{"compound": "anti-Th3P4-type La4Sb3", "method": "vdW-DF-cx", "remark": "doubtful: it includes the strain energy of another functional's geometry", "E_form [eV/atom]": -1.14, "experimental value": "formation enthalpy = -832.1 kJ/mol (300 K, direct-reaction isoperibol calorimetry)"}
{"compound": "δ-AuSn", "space_group": "P63/mmc", "method": "GGA-PBE", "E_form [eV/atom]": -0.19, "experimental value": "formation enthalpy = -30.8 kJ/mol (solution calorimetry)"}
{"compound": "beta-GaS", "method": "LDA", "E_form [eV/atom]": -0.76, "experimental value": "formation enthalpy = -196 kJ/mol, or -1.02 eV/atom"}
{"compound": "HfTeSe", "space_group": "P3m1", "method": "LDA", "E_form [eV/atom]": -1.07}